PET-MAD-S 1.6 (machine-learned potential) predicts that WNb2Ge6 (#21) has a bulk modulus of 145 GPa.
BLYP predicts that bcc In has a bulk modulus of 23 GPa. When In (I4/mmm) is measured, the bulk modulus is 41.1 GPa (300 K).
MACE-MPA-0 (machine-learned potential) predicts that Sn2CuAuNi4 (#166) has a bulk modulus of 154 GPa.
GGA-PBE predicts that LaSn3 (Pm-3m) (on the lattice of LaPb3) has a bulk modulus of 34 GPa. In the lab, unstrained LaSn3 (Pm-3m) shows a bulk modulus of 51.5 GPa (295 K, from elastic constants of the neutron phonon dispersion).
PET-OMAD-S (machine-learned potential) predicts that Ga4P2AsSb (#8) has a bulk modulus of 66 GPa.
PET-OMat-S (machine-learned potential) predicts that Pb5Si3C4 (#6) has a bulk modulus of 36 GPa.
GGA-PBEsol gives Cs2TeI6 (Fm-3m) a bulk modulus of 12 GPa.
PET-OMAD-S (machine-learned potential) predicts that Cs2AgAlI6 (P4/mmm) has a bulk modulus of 20 GPa.
MACE-MPA-0 (machine-learned potential) gives ordered Sn0.5Ge2.5N4 (#166) a bulk modulus of 193 GPa.
GGA-PBEsol gives AuCu3-type Sn3Th a bulk modulus of 79 GPa.
PET-OMAD-S+D3(BJ) (machine-learned potential) gives AlGa2P3 (#156) (constrained to the Ga2AlAs3 lattice) a bulk modulus of 51 GPa.
SevenNet-l3i5 (machine-learned potential) gives Pd2Pt2GeSi (#47) a bulk modulus of 164 GPa.
MACE-MPA-0 (machine-learned potential) predicts that Sr2AlBiO6 (P4/mmm) has a bulk modulus of 127 GPa.
LDA gives GaInPSb (Pmm2) a bulk modulus of 62 GPa.
PET-MAD-S 1.6 (machine-learned potential) gives ordered Na0.4Li0.6F (#139) a bulk modulus of 61 GPa.
GGA-PBE gives B1 ZrC a bulk modulus of 223 GPa. When ZrC (Fm-3m) is measured, the bulk modulus is 223 GPa (cubic, 293 K, polycrystal average from single-crystal data).
GGA-PBEsol gives YAlO3 (#156) a bulk modulus of 102 GPa. In the lab, YAlO3 (Pnma) shows a bulk modulus of 204 GPa (room-temperature measured value quoted from Poirier).
SevenNet-l3i5+D3(BJ) (machine-learned potential) predicts that MgNiTi2O6 (R3) has a bulk modulus of 172 GPa.
GGA-PBEsol predicts that InSc2N3 (#164) has a bulk modulus of 202 GPa.
GGA-PBEsol predicts that InN (#216) has a bulk modulus of 136 GPa. Measurements on InN (wurtzite, P63mc) find a bulk modulus of 144 GPa (X-ray diffraction).
PET-OMAD-S (machine-learned potential) gives In3Lu (#221) a bulk modulus of 63 GPa.
GGA-PBE gives ScAlAs2 (P3m1) a bulk modulus of 58 GPa.
MACE-MPA-0 (machine-learned potential) gives In2BSb3 (#164) a bulk modulus of 25 GPa.
PET-OMat-S (machine-learned potential) gives CuPtCo (#156) a bulk modulus of 186 GPa.